graphite (C) in P63/mmc, +1% biaxial strain in the (0001) plane
functional: rev-vdW-DF2
V/N: 8.8 Å³ per atom
observed: unstrained C (P63/mmc): volume 8.82 Å³/atom (diffraction)

Rb in Im-3m
functional: MACE-MPA-0 (machine-learned potential)
V/N: 88.4 Å³ per atom
observed: volume 88.56 Å³/atom (90 K, diffraction)

VAlNAs in P3m1
functional: GGA-PBEsol
V/N: 15.6 Å³ per atom

BPSe$_4$ in I-4
functional: GGA-PBEsol
V/N: 22.3 Å³ per atom

NaInSe$_2$ in R-3m, +1.2% biaxial strain in the (0001) plane
functional: GGA-PBE
V/N: 25.7 Å³ per atom
observed: unstrained NaInSe2 (R-3m): volume 23.79 Å³/atom (diffraction)

CaMg$_2$Bi$_2$ in P-3m1
functional: PBEsol+D3(BJ)
V/N: 28.4 Å³ per atom
observed: volume 29.57 Å³/atom (173 K, diffraction)

Pt, at 2.5 GPa
functional: GGA-PBE
V/N: 15.5 Å³ per atom
observed: Pt (Fm-3m) at ambient pressure: volume 15.09 Å³/atom (diffraction)

SiC in P3m1, +1% uniaxial strain along [1-100]
functional: GFN1-xTB (tight binding)
V/N: 11.6 Å³ per atom
observed: unstrained SiC (R3m): volume 10.35 Å³/atom (diffraction)

D022 VAl3 in I4/mmm, -1.6% uniaxial strain along [110]
functional: r²SCAN
V/N: 14.3 Å³ per atom

frankdicksonite (BaF$_2$), at 12 GPa
functional: GGA-PBEsol
V/N: 16.7 Å³ per atom
observed: BaF2 (Fm-3m) at ambient pressure: volume 19.86 Å³/atom (diffraction)

TiW$_2$ in P-3m1
functional: GGA-PBE
V/N: 16.0 Å³ per atom

Nb3Sb in Pm-3n
functional: r²SCAN
V/N: 18.4 Å³ per atom
observed: volume 18.24 Å³/atom (diffraction)

D022 TiAl$_3$, at 3 GPa
functional: PET-OMAD-S (machine-learned potential)
V/N: 15.2 Å³ per atom

delta-TiCu
functional: GGA-PBEsol
V/N: 13.6 Å³ per atom
observed: volume 14.08 Å³/atom (diffraction)

delafossite AgInO$_2$
functional: PET-OMAD-S (machine-learned potential)
V/N: 14.7 Å³ per atom
observed: volume 14.63 Å³/atom (diffraction)

SnGeSi4 in I-4m2, +4.5% biaxial strain in the (001) plane
functional: PET-OMAD-S (machine-learned potential)
V/N: 23.4 Å³ per atom

K$_7$LiS$_4$ in P-43m
functional: vdW-DF2
V/N: 32.6 Å³ per atom

AlInP$_2$ in P-4m2
functional: GFN1-xTB (tight binding)
V/N: 23.8 Å³ per atom

Pd, +2.4% uniaxial strain along [001]
functional: LDA
V/N: 14.1 Å³ per atom
observed: unstrained Pd (Fm-3m): volume 14.75 Å³/atom (diffraction)

Ca$_3$Al$_2$Si$_2$ in Immm
functional: MACE-MPA-0 (machine-learned potential)
V/N: 24.4 Å³ per atom
observed: volume 23.85 Å³/atom (diffraction)

MgZnO$_2$ in P3m1
functional: rigid-ion Morse (force field)
V/N: 11.8 Å³ per atom

ZrInN$_2$ in P4/mmm, 1 + 1 superlattice
functional: LDA
V/N: 12.3 Å³ per atom

CsCl-type MgPd in Pm-3m
functional: r²SCAN
V/N: 15.7 Å³ per atom
observed: volume 15.19 Å³/atom (diffraction)

Cu in Fm-3m, at 6 GPa
functional: EAM (force field)
V/N: 11.3 Å³ per atom
observed: Cu (Fm-3m) at ambient pressure: volume 11.58 Å³/atom (diffraction)

TaNb2N3 in P-6m2
functional: GGA-PBEsol
V/N: 10.6 Å³ per atom

NaTl-type LiZn in Fd-3m
functional: GGA-PBE
V/N: 14.7 Å³ per atom
observed: volume 15.14 Å³/atom (diffraction)

CsRbI2 in P4/mmm
functional: GGA-PBEsol
V/N: 52.7 Å³ per atom

NaBi in P4/mmm
functional: GGA-PBE
V/N: 29.0 Å³ per atom

NaYSe$_2$ in R-3m
functional: GGA-PBE
V/N: 26.0 Å³ per atom

Pt2Al3 in P-3m1
functional: GGA-PBEsol
V/N: 15.9 Å³ per atom

Sc$_2$NiPdSb$_2$ in P-4m2
functional: GGA-PBEsol
V/N: 19.6 Å³ per atom

tetragonal SrC2 in I4/mmm, -2% uniaxial strain along [110]
functional: CHGNet 0.3.0 (machine-learned potential)
V/N: 19.1 Å³ per atom
observed: unstrained SrC2 (I4/mmm): volume 19.09 Å³/atom (diffraction)